Task: estimate the PBE result for the point defect P_S (site 3 of 5) in a sheet of HfSn₂S₅Se (20% P doping) (remark: doubtful).
Answer: WF 6.1 eV

Q: What does LDA give for a (110)-oriented CoPd₂Ni surface (Pmmm) (8.5 Å thick)?
A: The WF is 5.4 eV.

Q: What does r2SCAN+D3(BJ) give for a (010)-oriented Ta₂NbWMo₂ surface (Cmm2) (4.6 Å thick)?
A: The WF is 4.6 eV.

Q: What does PBEsol give for the (100) surface of MoP2 (C2/m) (11.1 Å film)?
A: The WF is 4.7 eV.

Task: estimate the PBE result for a (101)-oriented CuAl2-type Ta₂Ni surface (7.5 Å thick).
Answer: WF 3.8 eV

Q: What does RPBE+D3 give for a (112̄0)-oriented EuGe2-type BaSi₂ surface (8.1 Å thick)?
A: The WF is 3.0 eV.

In experiments on WSi2 (I4/mmm), the work function is 4.62 eV.
Q: What does r2SCAN+SOC give for the (001) surface of tetragonal WSi2 (I4/mmm) (11.7 Å film)?
A: The WF is 4.6 eV.

In the lab, Tb (hcp, P63/mmc) shows a work function of 3.09 eV (photoelectric).
Q: What does PBEsol give for the (0001) surface of hcp Tb (P63/mmc) (5.8 Å film) (remark: not the ground state; doubtful: the run may have ended in a false, metastable or unconverged electronic or spin state)?
A: The WF is 3.6 eV.

Q: What does r2SCAN give for a (112̄0)-oriented Cr₂SbTe surface (P6̄m2) (4.0 Å thick)?
A: The WF is 4.7 eV.

Q: What does r2SCAN+D3(BJ)-ATM give for a (112̄0)-oriented BP surface (R3̄m) (4.8 Å thick)?
A: The WF is 5.6 eV.

Task: estimate the AM05 result for a thin (112̄0)-oriented layer of SrAl₂Si₂ (film thickness ~8 Å, plane indexed on the ordered lattice, Y replacing the outermost Sr atoms).
Answer: WF 3.8 eV

Q: What does PBE give for a (100)-oriented Sr₄PdPb surface (Pmn2₁) (8.0 Å thick)?
A: The WF is 1.4 eV.

As measured, the (110) surface of Pt (Fm-3m) has a work function of 5.4 eV ((110) face).
Task: estimate the RPBE+SOC result for a (110)-oriented Pt surface (12.5 Å thick).
Answer: WF 5.1 eV

Task: estimate the r2SCAN result for a (100)-oriented PtNiAl₂ surface (I4/mmm) (6.2 Å thick).
Answer: WF 4.9 eV

Q: What does PBE give for a nanosheet of HfTiS₂Se₂ (Cm) (2-layer slab) (remark: doubtful)?
A: The WF is 5.5 eV.

Task: estimate the r2SCAN+D3(BJ) result for a sheet of HfTaSSe3 (Cm) (2 layers) (remark: doubtful).
Answer: WF 5.0 eV

Q: What does PBE give for a (001)-oriented B20 MnSi surface (P2₁3) (4.5 Å thick)?
A: The WF is 4.4 eV.

Task: estimate the optB88-vdW result for a nanosheet of Ti₅AlI₂ (I4/mmm) (2-layer slab).
Answer: WF 3.8 eV

As measured, In (phase not stated) has a work function of 4.12 eV (polycrystal or average over low-index faces).
Task: estimate the revPBE result for a (0001)-oriented In surface (P6₃/mmc) (13.8 Å thick).
Answer: WF 3.7 eV

Task: estimate the r2SCAN result for a (100) film of HfSi (about 14 Å thick, with Zr for the outermost Hf).
Answer: WF 2.5 eV

Q: What does PBE+D3(BJ) give for the (010) surface of AuCuSn2 (Imm2) (15.7 Å film)?
A: The WF is 4.5 eV.

Task: estimate the PBEsol result for the (110) surface of TaRu2Al (P4/mmm) (6.5 Å film).
Answer: WF 4.8 eV

Task: estimate the PBEsol result for the (0001) surface of Cu2HfP2 (P-3m1) (18.2 Å film).
Answer: WF 4.5 eV

Task: estimate the PBE result for a (100) film of Ni2Ag3 (about 8 Å thick, with Au for the outermost Ag).
Answer: WF 4.9 eV